DFT results

[DFT (PBEsol)] Sc7HfO4N4 (P4/mmm): theoretical band gap = 0.00 eV
[r2SCAN+rVV10] Fe2PdS4 (Fd-3m): net magnetic moment μ = 0.04 μB per atom
[r2SCAN+rVV10] NH4Mo2F13 (P1): ΔHf = -2.18 eV per atom
[r2SCAN meta-GGA] antiperovskite rubidium auride oxide: V/N = 33.4 Å^3/atom [measured: volume = 33.29 Å³/atom (diffraction)]